Simulation summary

Task: estimate the r2SCAN meta-GGA result for half-Heusler ScPtSb (F-43m).
Answer: volume per atom 21 A^3/atom

Task: estimate the MACE-MPA-0 (machine-learned potential) result for ZrHfC2 (Pmmn).
Answer: volume per atom 13 A^3/atom

Task: estimate the DFT (PBE) result for La3Ni2Ga9 (Immm).
Answer: volume per atom 20 A^3/atom

Q: What does DFT-LDA give for CdHgTe2 (P3m1) (at 2 GPa)?
A: The volume per atom is 32 A^3/atom.

Task: estimate the r2SCAN meta-GGA result for TaNb5P6 (Cm).
Answer: volume per atom 16 A^3/atom

Q: What does DFT (PBE) give for BaFeZnAs2 (Pnma)?
A: The volume per atom is 23 A^3/atom.

Task: estimate the PET-OMat-S (machine-learned potential) result for Cd2STe (P3m1).
Answer: volume per atom 31 A^3/atom

Measurements on W (Im-3m) find a volume of 15.85 Å³/atom (diffraction).
Q: What does DFT (PBEsol) give for W (Fm-3m)?
A: The volume per atom is 16 A^3/atom.

Task: estimate the PBE+U result for V4InO10 (C2/m).
Answer: volume per atom 14 A^3/atom

As measured, Pt (Fm-3m) has a volume of 15.08 Å³/atom (diffraction).
Task: estimate the EAM (force field) result for hcp Pt.
Answer: volume per atom 15 A^3/atom

Q: What does DFT-LDA give for BaSrZr2O6 (Pmm2) (-2.4% uniaxial strain along [001])?
A: The volume per atom is 14 A^3/atom.

Task: estimate the DFT (PBE) result for CoAuIn2 (Cmmm) (+1% biaxial strain in the (100) plane).
Answer: volume per atom 21 A^3/atom